ScTaO4 (Cmmm), -2% uniaxial strain along [010] | B3LYP | calculated band gap: 4.11 eV
triclinic C₁₆H₄F₆P₂S₂ (P1̄) | HSE06+D3 | calculated band gap: 2.26 eV
tetragonal Cd₄SnSe₅ (cadmium tin selenide) (I4/mmm), +1.5% uniaxial strain along [110] | HSE06 hybrid DFT | calculated band gap: 0.00 eV
orthorhombic Ni₃GeSe₄ (Fmm2) | DFT (PBEsol) | calculated band gap: 0.00 eV
monoclinic NaTlIn₂ICl₃ (Pm) | HSE12 | calculated band gap: 2.42 eV
rhombohedral Ti₂PtNiGe₂ (titanium platinum nickel germanide) (R3m) | HSE06 hybrid DFT | calculated band gap: 1.14 eV
tetragonal ordered W₀.₇₅Mo₀.₂₅O₃ (I4mm), at 6 GPa | MS2 | calculated band gap: 0.52 eV
triclinic MnZnF₄ (manganese zinc fluoride) (P1) | PBEsol+DMFT (remark: not the ground state) | calculated band gap: 5.31 eV
cubic intermetallic HfPtNi₄ (F4̄3m), +2.25% shear strain between [001] and [110] | PBEsol+DMFT | calculated band gap: 0.00 eV
orthorhombic Cr₂B | MN12-L | calculated band gap: 0.00 eV; vs expt.: band gap 0 eV (a metal, no gap)
rhombohedral perovskite LaAlO₃, +1.2% shear strain between [1-100] and [11-20] | HSE06 hybrid DFT | calculated band gap: 5.22 eV; vs expt.: unstrained LaAlO3 (perovskite, R-3c): band gap 5.6 eV
orthorhombic Cd₂Zn₂SeTe₃ (Pmm2) | HSE06 hybrid DFT | calculated band gap: 1.53 eV
trigonal Cs₂LiRhF₆ (cesium lithium rhodium fluoride) (P3̄m1) | DD-r2SCANH | calculated band gap: 7.84 eV
reidite (ZrSiO4) (I41/a), at 4 GPa | DD-r2SCANH | calculated band gap: 6.96 eV; vs expt.: ZrSiO4 (phase not stated) at ambient pressure: band gap 6.5 eV (approximate)
cubic TlPdF₃ (thallium palladium fluoride) (Pm3̄m) | HSE06 hybrid DFT | calculated band gap: 0.00 eV
monoclinic CdIn₂SnAs₃P (Cm), Cm order with 67% unlike pairs | SOGGA11 (remark: doubtful: the gap is so narrow that the bands may be crossed or inverted) | calculated band gap: 0.09 eV